First-principles data

[rVV10] CuIn₂Cl₄ (space group C2/m): formation energy from the elements = -0.91 eV per atom
[DFT (PBEsol)] CdHgSTe (space group Cm), +1.2% shear strain between [010] and [001] (remark: without LO-TO splitting): highest-frequency Γ mode without LO–TO splitting = 274 1/cm
[DFT (PBEsol)] TiIrZnAl (space group F4̄3m): electron effective mass = 1.26 m_0
[rVV10] MoWTe4 (space group P-6m2), 1 + 1 superlattice (remark: doubtful): hole eff. mass (directional harmonic avg.) = 1.377 m_0
[r2SCAN meta-GGA] HfMoP (space group P6̄2m): formation energy from the elements = -1.04 eV per atom
[MACE-MPA-0 (machine-learned potential)] manganese(II) sulfide (MnS) (space group I4̄m2) (remark: doubtful): mean atomic volume = 22.8 Å3/atom; vs expt.: MnS (F-43m): volume = 21.95 Å³/atom (diffraction)
[DFT (PBEsol)] Mn₄Pd₃Fe (space group P4/mmm) (remark: without LO-TO splitting): highest-frequency Γ mode without LO–TO splitting = 273 1/cm
[GW (G₀W₀@r2SCAN)] hexagonal boron nitride, +0.75% axial strain in the [11̄00] direction: computed minimum direct band gap = 6.540 eV; vs expt.: BN (hexagonal (h-BN), P63/mmc): smallest direct gap = 6.4 eV (film, 300 K, photocurrent spectroscopy)
[HSEsol] TaWN₂ (space group Cmc2₁): mean atomic volume = 10.2 Å3/atom
[PET-OMAD-S (machine-learned potential)] GaAl₅P₃Bi₃ (space group Pmm2): formation energy from the elements = -0.16 eV per atom
[r2SCAN meta-GGA] B₂AsP (space group P4̄m2): computed minimum direct band gap = 1.511 eV
[MS1] PrMn2Ge2 (space group I4/mmm) (remark: doubtful): mean density of states in a window of roughly ±0.4 eV centred on EF = 0.968 states/eV per atom
[vdW-DF3-opt2] BCl3 (space group P63/m), at 1 GPa: mean atomic volume = 22.4 Å3/atom; vs expt.: BCl3 (P63/m) at ambient pressure: volume = 26.21 Å³/atom (diffraction)
[DFT (PBEsol)] SnGe₄SSe₄ (space group R3m) (remark: doubtful: it relaxed to a cell whose proportions differ from the given one's by over 8%): mean atomic volume = 22.3 Å3/atom
[r2SCAN+D3(BJ)] Ge₃H₁₂GaN (space group R3m) (remark: doubtful): hole eff. mass (directional harmonic avg.) = 1.865 m_0
[MACE-MPA-0 (machine-learned potential)] Ti₃MoAl₄ (space group C2) (remark: doubtful: the cell is unstable against strain in DFT): bulk modulus K = 133 GPa
[SCAN] ordered InAs₀.₈Sb₀.₂ (space group I4̄m2), +1.6% axial strain in the [001] direction: computed band gap = 0.00 eV
[DFT (PBEsol)] ZrMoN₂ (space group P312), at the lattice parameters of TiMoN₂: ab-plane electron-phonon resistivity at 300 K = 33.95 μΩ·cm, ρph(300 K) along c = 39.25 μΩ·cm, EPC constant λ = 0.478, mean free path le of conduction electrons at 300 K = 6.541 nm
[r2SCAN meta-GGA] Pb5SeTe4 (space group C2/m), +3% biaxial strain in the (010) plane, other dimensions held: computed band gap = 0.97 eV
[CHGNet 0.3.0+D3(BJ) (machine-learned potential)] orthorhombic CuGeO3 (space group Pmma), -1.5% uniaxial strain along [010] (remark: not the ground state): mean atomic volume = 11.8 Å3/atom; vs expt.: unstrained CuGeO3 (Pmma): volume = 11.98 Å³/atom (diffraction)
[DFT (PBEsol)] ordered SrBr₀.₅Cl₁.₅ (space group P4̄m2): mean atomic volume = 28.8 Å3/atom
[DFT (PBEsol)] YAuTe₂ (space group R3̄m): hole eff. mass (directional harmonic avg.) = 0.285 m_0, shear modulus (VRH average) = 6.17 GPa, Young's modulus E in the Hill approximation = 17.57 GPa, C11 = 38.10 GPa, C12 = 21.52 GPa
[rVV10] Li₂ReBr₆ (space group R3̄) (remark: not the ground state): C44 = 6.74 GPa, frequency of the highest optical mode at Γ in the computed cell = 258.5 1/cm, maximum site-projected spin moment = 2.122 μ_B, Poisson's ratio (Voigt–Reuss–Hill average) = 0.272
[AM05] LiCu₂VS₃Se (space group Cm): ΔE_mix vs. R3m Cu₃VS₃Se and R3m Li₃VS₃Se = -6.208 meV/atom
[PET-MAD-S 1.6 (machine-learned potential)] BaCuZnAl (space group R3m): shear modulus (VRH average) = 23.95 GPa, Young's modulus E in the Hill approximation = 61.65 GPa, C11 = 107.1 GPa, C12 = 35.09 GPa, C13 = 21.68 GPa, C33 = 73.72 GPa
[rVV10] PbBrI (space group P2₁/m), (100) biaxial strain, ε = +1% (remark: without LO-TO splitting): highest-frequency Γ mode without LO–TO splitting = 117 1/cm
[HSE06 hybrid DFT] RhAl₃ (space group C2/c): frequency of the lowest Γ-point optical mode (negative values denote imaginary frequencies) = 115.1 1/cm
[HSE06 hybrid DFT] NaAgLiRhH₆ (space group F4̄3m): computed band gap = 3.68 eV
[r2SCAN meta-GGA] dihafnium silicide (Hf₂Si) (space group I4/mcm), +2% [110] uniaxial strain, lateral dimensions fixed (remark: without LO-TO splitting): highest-frequency Γ mode without LO–TO splitting = 341 1/cm
[DFT (PBEsol)] Pb₄CdTe₂Se₃ (space group Cm): mean atomic volume = 29.5 Å3/atom
[DFT (PBEsol)] Pd₃PtGe₄ (space group Pm): bulk modulus K = 150 GPa
[MS-B86bl] hcp Mg (space group P63/mmc), -1.2% uniaxial strain along [11-20]: mean density of states in a window of roughly ±0.2 eV centred on EF = 0.382 states/eV per atom, Fermi velocity averaged over the Fermi surface = 9.169 10⁵ m/s, direction-averaged Drude plasma frequency = 7.143 eV, (ρλ)_avg over directions = 10.79 10⁻¹⁶ Ω m², strain energy = 0.743 meV/atom, applied uniaxial stress (σ > 0 for tension) = -0.711 GPa